Computed values

HCrO2 in Cc, neutral interstitial oxygen, 32 atoms/cell | PBEsol+DMFT | largest long-lived d-shell local moment in the paramagnetic state: 2.944 μB | largest instantaneous d-shell magnetic moment: 3.071 μB
Sc2Se in Pnma, (100) surface, 10.8 Å film | r²SCAN | mean nearest-neighbor separation: 2.718 Å | height difference between the highest and lowest nuclei in the film: 9.863 Å | closest atom–atom distance: 2.670 Å
SrCrNiP2 in I-4m2, (100) slab, 11.4 Å slab | PBEsol | γ_surf: 1.5 J m-2
Zr6Ga2Al, film, in (10-10) orientation,, ~13 Å thick, indexed on the ordered crystal's axes | PBEsol | unit cell dimension a: 3.749 Å | b: 7.492 Å | mean nearest-neighbor separation: 2.793 Å | thickness t measured between outermost atomic centres: 11.09 Å
GeSbTe3, Se substituting for Sb in a sheet, 1 in 8 | PBEsol | substitution energy: 0.7 eV
Rb2MoBr5I in I4mm, neutral iodine-on-bromine antisite (5-fold site), 36-atom supercell, elemental reference states | PBEsol | defect formation energy: 0.5 eV
CsNiC2N2Cl in I4/mmm, neutral interstitial nickel, 28 atoms/cell | PBEsol | total spin magnetic moment of the cell: 4.008 μB | highest spin moment of any atom: 1.390 μB
Rb8SeSTe2 in P2/m | HLE17 | calculated band gap: 2.8 eV
InGa3P3As in R3m, (11-20) slab, 9.9 Å slab | MS0 | VBM depth below vacuum: 5.3 eV
3R-WS2 in R3m, two-dimensional structure, number of layers: 4 | r2SCAN+D3(BJ) (remark: doubtful) | VBM depth below vacuum: 5.3 eV [lab value: WS2 (R3m): ionisation energy = 5.74 eV (film, 1 layer)]
SrPb2V2O8 in R-3m | WC | effective mass of electrons: 0.98 m0
InGaSe2 in Pmma, Tl substituting for In, 1 in 8 | HSE06+D3(BJ) | calculated largest energy gap near the Fermi level: 1.348 eV | calculated gap between the highest occupied and lowest unoccupied levels: 1.348 eV
PdCu3 in I4/mmm, (100) surface, 3.7 Å film | HISS+SOC | calculated band gap: 0.0 eV [lab value: bulk PdCu3 (Fm-3m): band gap = 0 eV (a metal, no gap)]
FePdP in P4/nmm | SevenNet-l3i5 (machine-learned potential) | volume per atom: 12 Å3/atom
Sc6Fe3Zn3BC2 in C2/m | HSE06 (remark: doubtful: it includes the strain energy of another functional's geometry) | E_f: -0.1 eV atom⁻¹
Pt2Pd2Ni5 in C2/m | PET-OMat-S (machine-learned potential) | bulk modulus K: 196 GPa
Mo2CoAl9 in P1, neutral aluminum vacancy (site 1 of 5), 36 atoms/cell | r²SCAN | density of states within about 0.4 eV of the Fermi energy: 0.474 states/eV per atom
cryolite-type Na3ScF6, (001) slab, 16.2 Å slab | HISS | calculated Eg (direct): 9.275 eV
ScZrFeSi2 in C2/m | HSE06 | calculated band gap: 0.0 eV
Ga4P2AsSb in P222_1, germanium dopant on a phosphorus site (site 1 of 2), 1-in-8 replacement | MS0 (remark: doubtful) | total spin magnetic moment of the cell: 0.222 μB | highest spin moment of any atom: 0.052 μB
Zr2Ir3Ni3 in Pmmm, iron dopant on an iridium site (site 3 of 3), Fe doping level: 16.7% | HISS | density of states within about 0.4 eV of the Fermi energy: 0.201 states/eV per atom | degree of spin polarisation around EF: -45.87 % | total spin magnetic moment of the cell: 6.311 μB | highest spin moment of any atom: 3.288 μB
MoMn2Ga in P4/mmm | PBEsol | frequency of the lowest Γ-point optical mode (negative values denote imaginary frequencies): 120.7 cm^-1
In4Bi3SbO8 in R-3m | r²SCAN (remark: doubtful) | density of states within about 0.4 eV of the Fermi energy: 0.169 states/eV per atom
GaO in Imm2, (110) slab, 11.5 Å slab | PBEsol | γ_surf: 1.9 J m-2